compound; symmetry; system; functional; remark; result; experiment
Sr2TiMnO6; P4/mmm; +2% uniaxial strain along [100], other dimensions held; DFT (LDA); not the ground state; net magnetic moment 0.3 μB per atom; -
Ca3Ga; Fm-3m; -; DFT-r2SCAN; -; "density of states within about 0.2 eV of the Fermi level 0.679 states/eV per atom; mean Fermi velocity 3.974 10⁵ m/s"; -
orthorhombic ordered Hf0.25Ti0.75O2; Cmmm, orthorhombic; +1% biaxial strain in the (001) plane, other dimensions held; DFT-PBEsol; -; "energy relative to the unstrained cell 2.755 meV/atom; mean in-plane stress, positive in tension 4.446 GPa"; -
ScAl3O6; R3; -; DFT-PBE; -; calculated band gap 5.1 eV; -
tetragonal TaNaO3; -; -; DFT-PBE; -; "density 6.819 g/cm³; mean distance to the nearest neighbour 2.106 Å; lattice constant a 5.548 Å; lattice constant c 3.987 Å; mean distance from the Na site to its 8 nearest neighbours 2.664 Å"; "a = 5.508, c = 3.882 Å (tetragonal perovskite, powder, sol-gel, 50 nm crystallites, X-ray diffraction); TaNaO3 (Pnma): density 7.127 g/cm³ (single crystal)"
monoclinic MnCdSSe; Cm, monoclinic; +2.4% shear strain between [010] and [001]; DFT-PBEsol; -; net magnetic moment 0.0 μB per atom; -
Al6Se5S; -; 2D sheet; LAK; -; ionization potential 6.3 eV; -
tetragonal barium tin titanium oxide Ba2SnTiO6; P4mm, tetragonal; started as Pm; rigid-ion Morse (force field); doubtful; volume 13 Å³ per atom; -
trigonal Mo3TiCN3; P3m1, trigonal; -; DFT-r2SCAN; -; formation energy -0.8 eV per atom; -
trigonal vanadium tin selenide VSnSe4; P3m1, trigonal; -; PBE+D3(BJ); -; volume 23 Å³ per atom; -
rhombohedral GeBiSbSe4; R3m, rhombohedral; +0.75% biaxial strain in the (0001) plane; PET-OMat-S (machine-learned potential); doubtful: it relaxed to a cell whose proportions differ from the given one's by over 8%; "energy relative to the unstrained cell 0.371 meV/atom; mean in-plane stress, positive in tension 0.330 GPa"; -
tetragonal ordered Ga0.5Al0.5P; P-4m2, tetragonal; -0.5% biaxial strain in the (001) plane; DFT-PBE; -; static dielectric constant 12; -
K3NaCr2O8; P-3m1; -3% uniaxial strain along [0001]; DFT-PBE; -; volume 16 Å³ per atom; unstrained K3NaCr2O8 (P-3m1): volume 15.97 Å³/atom (diffraction)
monoclinic hafnium tungsten molybdenum nitride HfW3Mo2N6; C2/m, monoclinic; -; DFT-PBE; -; "lattice constant a 14.94 Å; lattice constant b 2.900 Å; lattice constant c 5.788 Å; density 13.32 g/cm³; mean distance to the nearest neighbour 2.186 Å; β of the conventional cell 90.12 °"; -
monoclinic ordered Mg0.375Zn0.625O; Cm, monoclinic; -; DFT-PBEsol; -; volume 12 Å³ per atom; -
NiZnVO4; Cmcm; -; PBE+U; -; "lattice constant a 5.755 Å; lattice constant b 8.756 Å; lattice constant c 6.512 Å"; -
orthorhombic Ba-Zn-Bi compound Ba2ZnBi2; Ibam, orthorhombic; +3% biaxial strain in the (010) plane; HSE06@PBE; doubtful: the step to a band edge, which was taken from another method's bands, may not hold here; calculated band gap 0.4 eV; -
Zr10AlPb6Sn; P-31m; +2.25% uniaxial strain along [11-20]; DFT (LDA); -; calculated band gap 0.0 eV; -
hexagonal Ru; P6_3/mmc, hexagonal; -; GFN1-xTB (tight binding); -; volume 14 Å³ per atom; -
ilmenite-type NbLiO3; R-3, rhombohedral; -1.2% biaxial strain in the (0001) plane; DFT-PBEsol; -; strain normal to the (0001) plane 0.424 %; -
monoclinic ScYSi2O7; C2, monoclinic; +3.6% biaxial strain in the (001) plane, other dimensions held; DFT-PBEsol; -; static dielectric constant 13; -
4H-SiC; -; -0.5% uniaxial strain along [0001]; DFT-PBEsol; -; static dielectric constant 11; unstrained SiC (4H, P63mc): static permittivity 9.66 (300 K)
V5CrRu10B4; P4/m; -; DFT-PBE; -; formation energy -0.3 eV per atom; -
monoclinic zirconium chloride ZrCl4; P2/c, monoclinic; -; PBE+D3(BJ); -; volume 28 Å³ per atom; volume 27.82 Å³/atom (diffraction)
rhombohedral lead magnesium iodide PbMgI4; R-3m, rhombohedral; -; DFT-r2SCAN; doubtful: it includes the strain energy of another functional's geometry; formation energy -0.9 eV per atom; -
t-ZrO2; -; +2% biaxial strain in the (110) plane; HSE06@PBE; -; calculated band gap 6.0 eV; unstrained ZrO2 (tetragonal, P42/nmc): band gap 5.8 eV
tetragonal copper gallium aluminum selenide Cu2GaAlSe4; I-4, tetragonal; -; DFT-PBEsol; -; "lattice constant a 5.569 Å; lattice constant c 11.05 Å; density 5.227 g/cm³; mean distance to the nearest neighbour 2.397 Å"; -
hexagonal NbNaSeS; P-6m2, hexagonal; -; DFT (LDA); -; "lattice constant a 3.417 Å; lattice constant c 14.37 Å; density 5.186 g/cm³; mean distance to the nearest neighbour 2.591 Å"; -
monoclinic calcium manganese indium fluoride CaMnInF7; C2/c, monoclinic; -; PBE+U; -; formation energy -3.2 eV per atom; -
1T-TaS2; P-3m1, trigonal; -; DFT (LDA); -; "density of states within about 0.2 eV of the Fermi level 0.448 states/eV per atom; mean Fermi velocity 5.811 10⁵ m/s; shear modulus (Hill average) 46.45 GPa; Young's modulus (Hill average) 111.1 GPa; elastic constant C11 195.2 GPa; elastic constant C12 36.46 GPa"; -
tungsten tin sulfide WSnS4; -; 2D sheet; PET-MAD-S 1.6 (machine-learned potential); -; formation energy -0.4 eV per atom; -
BaSrTi2O6; P4/mmm; -1.5% biaxial strain in the (110) plane, other dimensions held; MACE-MPA-0+D3(BJ) (machine-learned potential); -; "energy relative to the unstrained cell 7.946 meV/atom; mean in-plane stress, positive in tension -7.079 GPa"; -